compound & symmetry & case & method & work function [eV] & lab value \\
\hline
Pt4Ca3Si2 & C2/m & (010) face, 8.5 Å thin film & r2SCAN meta-GGA & 3.62 & - \\
PtKF6 & R-3 & (11-20) face, 7.4 Å thin film & DFT (PBEsol) & 8.28 & - \\
Ga3ZnHf3 & C2/m & (001) face, 12.3 Å thin film & r2SCAN meta-GGA & 4.23 & - \\
orthorhombic WP & - & (010) face, 9.7 Å thin film & DFT-LDA & 4.74 & - \\
PdTi2 & - & (101)-oriented slab, around 12 angstroms thick, outermost titanium swapped out for magnesium & WC & 2.87 & - \\
Al2PdPt2Zr3Mg & Amm2 & (010) face, 12.4 Å thin film & DFT-LDA & 3.74 & - \\
Sn2RhCa & Cmcm & (001) face, 11.2 Å thin film & HSE06 hybrid DFT & 4.08 & - \\
2H-TaS2 & P6_3/mmc & free-standing 2D crystal, N = 2 layers & rev-vdW-DF2 & 6.15 & TaS2 (P63/mmc): work function = 5.6 eV \\
TiInAgS3 & - & (010)-oriented slab, thickness t ≈ 8 Å (ordered-cell indices) & DFT (PBEsol) & 4.46 & - \\
Sn4Pd2Ir & - & (10-11)-oriented slab, film thickness ~11 Å, plane indexed on the ordered lattice, Ge replacing the outermost Sn atoms & r2SCAN meta-GGA & 4.61 & - \\
V2W & P63/mmc & (10-10) surface, 4.2 Å film & r2SCAN meta-GGA & 4.36 & - \\
GaFeSc4 & - & (010)-oriented slab, film thickness ~12 Å, plane indexed on the ordered lattice, Ti replacing the outermost Sc atoms & HSE06 hybrid DFT & 3.68 & - \\
Ga2LaSi2 & P-3m1 & (10-11) face, 13.0 Å thin film & HSE06 hybrid DFT & 3.73 & - \\
SnPd2La2 & P4/mbm & (100) face, 11.7 Å thin film & DFT (PBEsol) & 2.71 & - \\
CuHf2Si4 & Cmcm & (001) face, 9.1 Å thin film & DFT (PBEsol) & 4.46 & - \\
Bi2Sb4S4Te5 & - & point defect Sn(Bi) (next to 2 S and 4 Te) in a sheet, 1/4 substitution & DFT-LDA & 5.23 & - \\
CoSn & P63/mmc & (10-10) surface, 13.3 Å film & DFT-LDA & 4.54 & - \\
NdTe & - & (001)-oriented slab, around 10 angstroms thick, outermost neodymium swapped out for yttrium & PBEsol+SOC & 3.11 & - \\
Bi2CuTi4 & I4/mcm & (101) face, 8.7 Å thin film & DFT-LDA & 4.03 & - \\
InZnMg & - & (11-20)-oriented slab, thickness t ≈ 9 Å & optB86b-vdW & 4.22 & - \\
Co3Ga & - & (100) film, about 7 Å thick & HSE06 hybrid DFT & 4.23 & - \\
TiTaMo2 & P4mm & (110) surface, 4.4 Å film & DFT (PBEsol) & 4.56 & - \\
MgNbRuAl & F-43m & (110) surface, 17.7 Å film & WC & 4.19 & - \\
CoPtCu2 & P4mm & (110) surface, 7.5 Å film & HSE06 hybrid DFT & 4.64 & - \\